DFT results

Q: What does PBEsol give for SiGe (I-4m2)?
A: The volume per atom is 17 Å³/atom.

Task: estimate the MACE-MPA-0 (machine-learned potential) result for Ba₈As₄OH₂ (#139).
Answer: volume per atom 32 Å³/atom

Task: estimate the PET-OMat-S (machine-learned potential) result for SiSn (#156).
Answer: volume per atom 28 Å³/atom

Q: What does PBEsol give for Pt₂CuIn (#123)?
A: The volume per atom is 15 Å³/atom.

Q: What does PET-MAD-S 1.6 (machine-learned potential) give for TaNb6N7 (R-3m)?
A: The volume per atom is 11 Å³/atom.

Q: What does SevenNet-l3i5 (machine-learned potential) give for Cu2NbN2Br (P-6m2)?
A: The volume per atom is 14 Å³/atom.

Experiment gives BN (F-43m) a volume of 5.91 Å³/atom (diffraction).
Task: estimate the rev-vdW-DF2 result for zinc-blende BN.
Answer: volume per atom 6 Å³/atom

Q: What does r2SCAN give for Pb₄C₃Ge (#38) (-1% equibiaxial strain in (010))?
A: The volume per atom is 22 Å³/atom.

Q: What does r2SCAN give for WMo3N4 (C2/m)?
A: The volume per atom is 10 Å³/atom.

Task: estimate the PBEsol result for HfZrN₂ (#123) (-0.8% equibiaxial strain in (001)).
Answer: volume per atom 11 Å³/atom

Q: What does LDA give for NaYAsBr (R3m) (+2% biaxial strain in the (0001) plane)?
A: The volume per atom is 26 Å³/atom.

Q: What does PBE give for ScVGe₄ (#22) (+0.5% equibiaxial strain in (010))?
A: The volume per atom is 17 Å³/atom.